{"compound": "In4P3Sb", "space_group": "R3m", "system": "in the In4As3Sb lattice", "method": "PET-MAD-S 1.6 (machine-learned potential)", "remark": "without LO-TO splitting", "highest Γ-point phonon frequency [1/cm]": 307}
{"compound": "Ag2GeHgS3Te", "space_group": "Cm", "method": "r²SCAN", "remark": "without LO-TO splitting", "highest Γ-point phonon frequency [1/cm]": 366}
{"compound": "CsRb2InBr4", "space_group": "P2/m", "system": "+2.4% uniaxial strain along [010]", "method": "r²SCAN", "remark": "without LO-TO splitting", "highest Γ-point phonon frequency [1/cm]": 102}
{"compound": "Mo4TaW", "space_group": "Cmmm", "method": "EAM (force field)", "remark": "without LO-TO splitting", "highest Γ-point phonon frequency [1/cm]": 270}
{"compound": "As2SSe2", "space_group": "R-3m", "method": "SevenNet-l3i5+D3(BJ) (machine-learned potential)", "remark": "without LO-TO splitting", "highest Γ-point phonon frequency [1/cm]": 267}
{"compound": "SSe2Sr3", "space_group": "Immm", "method": "PET-OMat-S (machine-learned potential)", "remark": "without LO-TO splitting", "highest Γ-point phonon frequency [1/cm]": 194}
{"compound": "Pb2SSe", "space_group": "I41/amd", "system": "at 2 GPa", "method": "PET-MAD-S 1.6 (machine-learned potential)", "remark": "without LO-TO splitting", "highest Γ-point phonon frequency [1/cm]": 184}
{"compound": "BaCu3O4", "space_group": "Cmmm", "method": "MACE-MPA-0 (machine-learned potential)", "remark": "without LO-TO splitting", "highest Γ-point phonon frequency [1/cm]": 520}
{"compound": "In4Al2AsSb5", "space_group": "P3m1", "system": "-2% biaxial strain in the (0001) plane", "method": "r²SCAN", "remark": "without LO-TO splitting", "highest Γ-point phonon frequency [1/cm]": 324}
{"compound": "InN5Sc3Y", "space_group": "Imm2", "method": "PET-OMAD-S (machine-learned potential)", "remark": "without LO-TO splitting", "highest Γ-point phonon frequency [1/cm]": 614}
{"compound": "Cl3H4NSn", "space_group": "R3", "method": "r2SCAN+D3(BJ)", "remark": "without LO-TO splitting", "highest Γ-point phonon frequency [1/cm]": 3433}
{"compound": "CuPSe2Tl2", "space_group": "I-4m2", "method": "GGA-PBEsol", "remark": "without LO-TO splitting", "highest Γ-point phonon frequency [1/cm]": 271}
{"compound": "zinc monoselenide (ZnSe)", "space_group": "Fm-3m", "system": "(001)-plane biaxial strain: +3%", "experiment": "unstrained ZnSe (zinc blende, F-43m): highest zone-centre phonon = 205 cm⁻¹ (powder, 300 K, Raman scattering)", "method": "HSE03", "remark": "without LO-TO splitting", "highest Γ-point phonon frequency [1/cm]": 112}
{"compound": "Au4Ti", "space_group": "I4/m", "system": "under uniaxial strain of +1.5% in the [100] direction, other dimensions fixed", "method": "EAM (force field)", "remark": "without LO-TO splitting", "highest Γ-point phonon frequency [1/cm]": 182}
{"compound": "NbO5V", "space_group": "Ama2", "system": "(001)-plane biaxial strain: +2.4%", "method": "GGA-PBEsol", "remark": "without LO-TO splitting", "highest Γ-point phonon frequency [1/cm]": 1031}
{"compound": "L12 trinickel aluminide", "system": "(110)-plane biaxial strain: +2.4%", "method": "SevenNet-l3i5 (machine-learned potential)", "remark": "without LO-TO splitting", "highest Γ-point phonon frequency [1/cm]": 319}
{"compound": "AlCu2Hf", "space_group": "P63/mmc", "method": "SevenNet-0 (machine-learned potential)", "remark": "without LO-TO splitting", "highest Γ-point phonon frequency [1/cm]": 317}
{"compound": "NiSi3Ta8", "space_group": "P422", "method": "HSE", "remark": "without LO-TO splitting", "highest Γ-point phonon frequency [1/cm]": 450}
{"compound": "MoPdTi2", "space_group": "P4/mmm", "method": "HSE", "remark": "without LO-TO splitting", "highest Γ-point phonon frequency [1/cm]": 313}
{"compound": "CdSTe2Zn2", "space_group": "I-4m2", "system": "under uniaxial strain of +1.5% in the [001] direction", "method": "GGA-PBEsol", "remark": "without LO-TO splitting", "highest Γ-point phonon frequency [1/cm]": 257}
{"compound": "Cd2Hg2Se3Te", "space_group": "Pm", "method": "Stillinger-Weber (force field)", "remark": "without LO-TO splitting", "highest Γ-point phonon frequency [1/cm]": 239}
{"compound": "Ni3C", "space_group": "R-3c", "system": "+2% biaxial strain in the (10-10) plane", "method": "r²SCAN", "remark": "without LO-TO splitting", "highest Γ-point phonon frequency [1/cm]": 685}
{"compound": "D022 tantalum trialuminide", "system": "(001)-plane biaxial strain: +2%", "method": "BEEF-vdW", "remark": "without LO-TO splitting", "highest Γ-point phonon frequency [1/cm]": 325}
{"compound": "CaYC4", "space_group": "Cmmm", "system": "+3% uniaxial strain along [001]", "method": "PET-MAD-S 1.6 (machine-learned potential)", "remark": "without LO-TO splitting", "highest Γ-point phonon frequency [1/cm]": 1843}
{"compound": "N4TeZn3", "space_group": "I-42m", "method": "GGA-PBEsol", "remark": "without LO-TO splitting", "highest Γ-point phonon frequency [1/cm]": 658}
{"compound": "Mo8W", "space_group": "I4/mmm", "system": "(100)-plane biaxial strain: +2.4%", "method": "EAM (force field)", "remark": "without LO-TO splitting", "highest Γ-point phonon frequency [1/cm]": 242}
{"compound": "AsCs2LiNa3Sb", "space_group": "Pm", "method": "r2SCAN+D3(BJ)", "remark": "without LO-TO splitting", "highest Γ-point phonon frequency [1/cm]": 289}
{"compound": "AlCsI6Sr", "space_group": "P312", "method": "r²SCAN", "remark": "without LO-TO splitting", "highest Γ-point phonon frequency [1/cm]": 236}
{"compound": "CdHg2Se5Zn2", "space_group": "I-4m2", "method": "GGA-PBEsol", "remark": "without LO-TO splitting", "highest Γ-point phonon frequency [1/cm]": 211}
{"compound": "NiRuSn4", "space_group": "R-3m", "method": "HSE", "remark": "without LO-TO splitting", "highest Γ-point phonon frequency [1/cm]": 186}
{"compound": "HfZrRh2As2", "space_group": "R3m", "method": "PET-MAD-S 1.6+D3(BJ) (machine-learned potential)", "remark": "without LO-TO splitting", "highest Γ-point phonon frequency [1/cm]": 236}
{"compound": "Ag2Au3In", "space_group": "P-6m2", "method": "GGA-PBEsol", "remark": "without LO-TO splitting", "highest Γ-point phonon frequency [1/cm]": 165}